DFT results

GGA-PBEsol run on Cd2ZnSSe2 (Cm), +2% biaxial strain in the (100) plane, other dimensions held finished: theoretical smallest direct gap = 0.635 eV
GGA-PBEsol run on LiCoOSe (R3m), at 3 GPa (remark: doubtful) finished: orientationally averaged effective hole mass (harmonic average) = 3.125 mₑ
AM05 run on bcc titanium finished: volume = 16.7 Å³/atom; vs experimental value: volume 17.68 Å³/atom (298 K, diffraction)
HSE06@PBE run on MgZn5O6 (R3), +2% biaxial strain in the (0001) plane, other dimensions held finished: theoretical energy gap = 2.73 eV
r²SCAN run on InScN2 (P3m1), P3m1 order with 25% unlike pairs finished: volume = 14.9 Å³/atom
SCAN run on PFeO3 (P4mm), at 5 GPa finished: net magnetic moment μ = 1.00 μ_B/atom
HSE run on Se5S (C2) finished: theoretical smallest direct gap = 1.448 eV
GGA-PBE run on NbZr₂Hf₂N₅ (R3m) finished: ΔHf = -1.55 eV/atom
PET-MAD-S 1.6 (machine-learned potential) run on Sn₂NiPtZr₂ (R3m) finished: volume = 20.4 Å³/atom
r²SCAN run on AlInZnO₄ (Imma) (remark: doubtful) finished: orientationally averaged effective hole mass (harmonic average) = 1.368 mₑ
GGA-PBEsol run on delafossite RhCuO₂ finished: orientationally averaged effective hole mass (harmonic average) = 1.952 mₑ
GGA-PBE run on NbTaLiNaO₆ (R3) finished: theoretical energy gap = 4.27 eV
GGA-PBEsol run on KNO2 (Imm2) (remark: without LO-TO splitting) finished: highest phonon wavenumber at q = 0 (without LO–TO splitting) = 1332 1/cm
DFT-LDA run on gallium monoarsenide, biaxially strained by -3% in the (001) plane, cell otherwise fixed (remark: without LO-TO splitting) finished: highest phonon wavenumber at q = 0 (without LO–TO splitting) = 291 1/cm; vs experimental value: unstrained GaAs (F-43m): highest zone-centre phonon 268.2 cm⁻¹ (far-infrared ellipsometry)
vdW-DF-cx run on ZnAg₂O₂ (P2₁/c), in the unit cell of Na₂ZnO₂ finished: theoretical energy gap = 0.00 eV
PBEsol+D3(BJ) run on ordered Si₀.₅Ge₀.₅O₂ (I4₁md), +1% axial strain in the [001] direction finished: elastic strain energy = 1.338 meV per atom, uniaxial stress (tension positive) = 5.115 GPa